Computed values

When Tm2FeC4 [Ibam, No. 72] is calculated with r2SCAN, the volume is 12.3 Å³ per atom.
When LaSnBi3 [Pbcm, No. 57] is calculated with r2SCAN+rVV10, the volume is 31.4 Å³ per atom.
When KCoO2 [I-42d, No. 122] is calculated with r2SCAN+U, the volume is 14.8 Å³ per atom. In experiments on KCoO2 (P4/nmm), the volume is 14.36 Å³/atom (diffraction).
When NbTe2 [P63/mmc] is calculated with r2SCAN+rVV10, the volume is 27.2 Å³ per atom. As measured, NbTe2 (C2/m) has a volume of 26.20 Å³/atom (diffraction).
When Fe4CoPd15 [P4/mmm, No. 123] is calculated with r2SCAN, the volume is 14.4 Å³ per atom.
We ran r2SCAN on BaNiSn [C2/m, No. 12] and found that its volume is 28.0 Å³ per atom.
We ran r2SCAN on Na3Sc2InS6 [C2/m] and found that its volume is 20.4 Å³ per atom.
We ran r2SCAN+rVV10 on CH3NH3SnCl3 [Pm] and found that its volume is 14.8 Å³ per atom.
We ran r2SCAN on Zr8MnGa2 [Immm] and found that its volume is 20.4 Å³ per atom.
We ran r2SCAN+rVV10 on C12H6Li2O4 [P21/c, No. 14] and found that its volume is 9.3 Å³ per atom. As measured, it has a volume of 9.82 Å³/atom (298 K, diffraction).
When Ce3Ni2Sn7 [Cmmm] is calculated with r2SCAN, the volume is 24.1 Å³ per atom. Measurements on it find a volume of 23.71 Å³/atom (diffraction).
We ran r2SCAN+rVV10 on RhPtBi6 [C2/m] and found that its volume is 29.0 Å³ per atom.
When C12H9ClN2O2Ru [P-1, No. 2] is calculated with r2SCAN+rVV10, the volume is 11.0 Å³ per atom.
When Na3NpZr2N6 [C2/m] is calculated with r2SCAN, the volume is 13.4 Å³ per atom.
When CsGa3(SeO3)2F6 [P63mc, No. 186] is calculated with r2SCAN, the volume is 14.9 Å³ per atom. Experimentally, it has a volume of 14.75 Å³/atom (273 K, diffraction).
We ran r2SCAN on SrCaPt2Zn2 [P-3m1, No. 164] and found that its volume is 22.0 Å³ per atom.